crystal & symmetry & system & functional & result & observed \\
\hline
orthorhombic V$_2$MoGe$_6$ & C222 & - & HSE06 hybrid DFT & computed band-gap energy 0.00 eV & - \\
tetragonal Ta$_6$HgAu & P4/mmm & - & DFT (PBEsol) & cell volume per atom 17.8 Å3/atom & - \\
monoclinic InSbS$_2$ & C2/m & - & DFT-LDA & formation enthalpy -0.50 eV/atom & - \\
tetragonal Y$_4$PtNi$_3$ & I4/mmm & - & SevenNet-l3i5 (machine-learned potential) & cell volume per atom 20.2 Å3/atom & - \\
SnTaMoS6 & P3m1 & - & r²SCAN+rVV10 & lattice constant a 3.437 angstrom; unit cell dimension c 17.68 angstrom; volumetric mass density 5.399 g/cm³; avg. NN distance r$_{NN}$ 2.483 angstrom & - \\
orthorhombic Pb$_2$Sn$_2$S$_3$Te & Pmm2 & -1.2% [100] uniaxial strain & r2SCAN meta-GGA & cell volume per atom 28.0 Å3/atom & - \\
orthorhombic Ti$_6$TeS & Amm2 & ordered Amm2 structure with 67% unlike-atom pairs & PET-OMat-S (machine-learned potential) & cell volume per atom 16.9 Å3/atom & - \\
Zn3V2O8 & R-3m & +2% biaxial strain in the (0001) plane & GLLB-SC & computed minimum direct energy gap 4.710 eV & unstrained Zn3V2O8 (Cmce): band gap = 2.96 eV (powder, UV-vis absorption edge with integrating sphere) \\